Calculated properties

Ga3AlN3P [R3m] | HSE06 | calculated VBM–CBM gap 0.95 eV
spinel MgTi<sub>2</sub>O<sub>4</sub>, +3% (110) biaxial strain | LDA | mean atomic volume 10.7 Å³ per atom
orthorhombic HfVWSi<sub>6</sub> [Fmm2] | PBEsol | bulk elastic modulus 180 GPa
orthorhombic WMoRu<sub>4</sub>Cu<sub>2</sub> [Amm2] | r2SCAN | formation energy per atom 0.09 eV atom⁻¹
cubic NbO [Pm-3m], uniaxial [111] strain of +1% | r2SCAN | phonon-limited basal-plane resistivity at 300 K 18.75 uOhm cm | ρ<sub>ph</sub>(300 K) along c 19.21 uOhm cm | electron-phonon coupling constant λ 0.526 | electronic mean free path ℓ at 300 K 8.027 nm [measured: unstrained NbO (NaCl type, Pm-3m): resistivity = 13 μΩ cm (300 K); unstrained NbO (Pm-3m): resistivity = 21 μΩ cm (295 K)]
tetragonal K<sub>2</sub>GeMoN<sub>4</sub> [I-4] | PBEsol | bulk elastic modulus 67 GPa
CaO, uniaxial [110] strain of +1.6% | r2SCAN (remark: without LO-TO splitting) | maximum zone-center phonon frequency (no LO-TO splitting) 293 1/cm [measured: unstrained CaO (Fm-3m): highest zone-centre phonon = 295 cm⁻¹ (infrared dielectric response)]
rock-salt NbC, uniaxial ε_[111] = +2.25%, ε<sub>⊥</sub> = 0 | PBEsol (remark: without LO-TO splitting) | maximum zone-center phonon frequency (no LO-TO splitting) 517 1/cm [measured: unstrained NbC (Fm-3m): zone-centre TO phonon = 17 THz (zone-centre optical mode, TO and LO not distinguished)]
tetragonal Mg<sub>2</sub>CdZnO<sub>4</sub> [P-4m2] | PBEsol+U | average high-frequency dielectric constant 4.003 | orientationally averaged refractive index in the long-wavelength limit 2.001
Ba2SrLa3N3O3 [Cm] | r2SCAN+D3(BJ) (remark: doubtful) | effective mass of electrons 0.72 m0
triclinic ordered Zn<sub>0.25</sub>Cd<sub>0.75</sub>P<sub>2</sub> [P1] | HSE06 | calculated VBM–CBM gap 2.00 eV
NaBeAs [P4/nmm] | PBEsol | static dielectric constant 13.9
triclinic CuGeF<sub>6</sub> [P-1] | PBEsol+SOC | maximum atom-resolved spin moment 0.737 μ_B | magnitude of the largest atomic orbital magnetic moment 0.094 μ_B
cubic Na<sub>3</sub>TeF [Pm-3m], under 2 GPa pressure | PBEsol (remark: without LO-TO splitting) | maximum zone-center phonon frequency (no LO-TO splitting) 280 1/cm
rhombohedral HfNbWC<sub>2</sub> [R3m] | SevenNet-0 (machine-learned potential) | G<sub>H</sub> 82.92 GPa | Hill-averaged Young's modulus 226.9 GPa | elastic tensor component C<sub>11</sub> 379.0 GPa | elastic tensor component C<sub>12</sub> 196.3 GPa | elastic tensor component C<sub>13</sub> 254.0 GPa | elastic tensor component C<sub>33</sub> 459.5 GPa
cubic Ge<sub>3</sub>As<sub>4</sub> [Fd-3m] | rev-vdW-DF2 | mean atomic volume 23.0 Å³ per atom